ThGeO4 (I41/a): calculated and measured properties

Bulk modulus: experiment: 184 GPa (scheelite); 186 GPa (powder, synchrotron XRD in diamond-anvil cell) | calculated: DFT (r2SCAN) 189 GPa; r2SCAN+rVV10 194 GPa
Lattice constant c: experiment: 11.54 Å (scheelite); 11.537 Å (powder diffraction refinement); 11.531 Å (scheelite (α)) | calculated: DFT (r2SCAN) 11.55 Å
Lattice constant a: experiment: 5.138 Å (powder diffraction refinement); 5.14 Å (scheelite); 5.141 Å (scheelite) | calculated: DFT (r2SCAN) 5.152 Å
Density: experiment: 7.98 g/cm³ (scheelite (α), directly measured density); 8.05 g/cm³ (scheelite (α), X-ray density) | calculated: hybrid DFT (HSE06) 8.05 g/cm³; DFT (r2SCAN) 7.99 g/cm³; DFT (PBEsol) 8.09 g/cm³; r2SCAN+rVV10 8.05 g/cm³; PBE0 8.04 g/cm³; DFT (PBE) 7.83 g/cm³